First-principles data

Crystal	Symmetry	System	measured	Theory	Remark	Net magnetic moment [μB per atom]
HfFe2Al	Fm-3m	-1% uniaxial strain along [110]	-	HISS	-	0.25
RhSrBa2Se6	Fm-3m	-	-	TM	-	0.16
BaCr2O5	Pmmn	+4.5% uniaxial strain along [001], other dimensions held	-	AK13	-	0.00
InNi<sub>4</sub>U	F-43m	-	-	HSE06 hybrid DFT	-	0.59
Ca2MnI6	R-3	-	-	HSE06 hybrid DFT	-	0.56
Ni<sub>6</sub>CrGe	P4/mmm	-	-	MS0	-	0.64
NbHf<sub>2</sub>CrN<sub>4</sub>	C2/m	in the unit cell of CrTi<sub>2</sub>NbN<sub>4</sub>	-	r2SCAN meta-GGA	-	0.27
ZnNiFe<sub>2</sub>N	P4/mmm	-	-	r2SCAN meta-GGA	-	1.02
NiCo<sub>2</sub>Fe	I-4m2	-	-	rMS-RPBEl	-	1.66
FePd2Zn	I4/mmm	spins up-down-up-down	-	HSE06 hybrid DFT	-	0.00
Co<sub>2</sub>B	I4/mcm	P = 7.5 GPa	Co2B (I4/mcm) at ambient pressure: saturation moment per atom = 0.507 μB (printed per 3d atom)	HSE12s	doubtful: it relaxed to a cell whose proportions differ from the given one's by over 8%	1.25
PtCe	Cmcm	uniaxially strained by +2.4% along [100]	-	DFT (PBEsol)	-	0.21
UAsTe	P4/nmm	+4.5% biaxial (001) strain at constant perpendicular cell length	unstrained UAsTe (I4/mmm): saturation moment per atom = 0.43 μB (magnetization)	AM05	-	0.73
USbBi	P4/nmm	+1.2% biaxial strain in the (001) plane	-	SCAN+rVV10	-	0.00
Ba2TbSbO6	Fm-3m	-	-	HSE06 hybrid DFT	-	0.60
Ir<sub>2</sub>FeV	Pmmm	-	-	DFT (PBEsol)	-	0.52
Ni<sub>2</sub>Pt<sub>2</sub>CoFe	P-6m2	-	-	r2SCAN meta-GGA	-	1.23
RhHgF<sub>6</sub>	R-3	-	-	DFT (PBEsol)	-	0.12
CeFe2In3	P6/mmm	-	-	DFT (PBEsol)	doubtful	0.00
NiCo<sub>2</sub>Fe<sub>2</sub>	R3m	-	-	DFT (PBEsol)	-	1.74
PbVO<sub>2</sub>	R-3m	-	-	r2SCAN meta-GGA	-	0.46
CoAg4Cu3	Pm	-	-	r2SCAN meta-GGA	-	0.00
Cu<sub>4</sub>Fe<sub>3</sub>	R3	-	-	HSE12	doubtful: the cells may be in different spin or electronic states, so their differences needn't come from the stated change	1.35
Mn<sub>2</sub>CrI<sub>6</sub>	C2/m	-	-	rev-vdW-DF2	-	1.55